Simulation summary

Task: estimate the DFT-r2SCAN result for CuCoO(AsO4) (C2/c).
Answer: heat of formation -1.11 eV per atom

Task: estimate the DFT-PBE result for TaSiAs (P4/nmm).
Answer: bulk modulus 160 GPa

Q: What does DFT-PBEsol give for MnGeN2 (P-4m2)?
A: The maximum local magnetic moment is 3.18 μ_B, the saturation magnetic polarisation J_s is 0.00 T and the energy of the lowest non-ferromagnetic order relative to the ferromagnetic state is -726 meV per magnetic atom.
As measured, MnGeN2 (phase not stated) has an ordered moment of 4.8 μB (for Mn, 4.2 K).

Task: estimate the DFT-r2SCAN result for ordered Sr0.5Ca0.5NpO4 (C2/m).
Answer: cell volume per atom 13.3 Å^3/atom

Q: What does r2SCAN+rVV10 give for LiBeN (Pnma)?
A: The heat of formation is -0.96 eV per atom.

Q: What does DFT-r2SCAN give for MnPb8O (P4/nmm)?
A: The calculated density is 10.28 g/cm³, the energy relative to competing phases is 101 meV per atom, the cohesive energy is 3.14 eV per atom and the N(E_F) is 0.50 per eV per atom.

Task: estimate the HSEsol result for ordered La2IBr0.5Cl1.5 (Cm).
Answer: net magnetic moment μ 0.00 Bohr magnetons per atom

Task: estimate the DFT-r2SCAN result for Li2IrO4 (P2/c).
Answer: cell volume per atom 10.7 Å^3/atom

Q: What does DFT-PBE give for NaCrVF6 (P-31c)?
A: The cell volume per atom is 12.2 Å^3/atom.

Task: estimate the DFT-r2SCAN result for Rh4Al3 (R-3).
Answer: cell volume per atom 13.4 Å^3/atom

Task: estimate the DFT-HSE06 result for BaF2 (P-62m).
Answer: cell volume per atom 17.9 Å^3/atom
When BaF2 (Fm-3m) is measured, the volume is 19.86 Å³/atom (diffraction).

Q: What does DFT-PBE give for Ba3TiO5 (I4/mcm)?
A: The heat of formation is -2.91 eV per atom.

Q: What does DFT-r2SCAN give for Hf2MnCo4Sn (Fd-3m)?
A: The calculated density is 11.02 g/cm³, the energy relative to competing phases is -4 meV per atom, the cohesive energy is 5.13 eV per atom and the N(E_F) is 0.20 per eV per atom.

Q: What does DFT-r2SCAN give for kappa-Co3AlC?
A: The bulk modulus is 224 GPa.

Task: estimate the DFT-r2SCAN result for NaFeF4 (Cmc21).
Answer: net magnetic moment μ 0.00 Bohr magnetons per atom

Task: estimate the DD-r2SCANH with spin-orbit coupling result for ilmenite-type TiSnO3 (R-3).
Answer: E_g^dir − E_g (DD-r2SCANH) 0.40 eV

Task: estimate the DFT-PBE result for Hg3Te2Cl2 (I2_13).
Answer: calculated min. direct gap 1.95 eV
Experiment gives it a smallest direct gap of 2.82 eV (295 K, absorption edge).

Q: What does DFT-r2SCAN give for ScAgGe (P-62m)?
A: The cell volume per atom is 18.4 Å^3/atom.

Q: What does DFT-r2SCAN give for tetragonal Mg2TiO4?
A: The optical dielectric constant calculated with r2SCAN is 3.79.

Q: What does DFT-r2SCAN give for LuOCl (Pmmn)?
A: The heat of formation is -3.31 eV per atom.
In the lab, LuOCl (phase not stated) shows a formation enthalpy of -227 kcal/mol (298 K).

Task: estimate the DFT-PBEsol result for ScVGe (P4/nmm).
Answer: calculated density 5.63 g/cm³ and N(E_F) 1.10 per eV per atom

Task: estimate the r2SCAN+U+rVV10 result for Mn2WBr7 (C2/m).
Answer: heat of formation -0.93 eV per atom

Q: What does DFT-PBE give for Na3BO3 (P6_3/m)?
A: The heat of formation is -1.93 eV per atom.

Task: estimate the r2SCAN+rVV10 result for wurtzite-derived Zn3MoN4.
Answer: calculated density 6.03 g/cm³, energy relative to competing phases -115 meV per atom and cohesive energy 4.17 eV per atom

Task: estimate the HSE06+D3 result for AgInGeSe4 (I-4).
Answer: calculated min. direct gap 1.93 eV, calculated density 5.80 g/cm³ and energy relative to competing phases -21 meV per atom

Task: estimate the DFT-r2SCAN result for Na3Fe2CuAs3 (Cmme).
Answer: net magnetic moment μ 0.00 Bohr magnetons per atom

Q: What does r2SCAN+U give for Sc2O3 (Fddd) (treated as non-magnetic)?
A: The cell volume per atom is 12.7 Å^3/atom.
Measurements on Sc2O3 (Ia-3) find a volume of 11.96 Å³/atom (diffraction).

Task: estimate the r2SCAN+D4 result for Ag2CuSO4 (I4/mmm).
Answer: heat of formation -0.86 eV per atom

Task: estimate the DFT-PBE result for LaPtP (I41md).
Answer: net magnetic moment μ 0.00 Bohr magnetons per atom

Task: estimate the DFT-r2SCAN result for Ce2Mn2Zn15 (R-3m).
Answer: cell volume per atom 16.2 Å^3/atom

Task: estimate the r2SCAN+U+rVV10 result for Mn4NBr5 (P-3m1).
Answer: heat of formation -1.00 eV per atom

Q: What does r2SCAN+rVV10 give for Eu3SnTeI6 (R3m)?
A: The cell volume per atom is 39.9 Å^3/atom.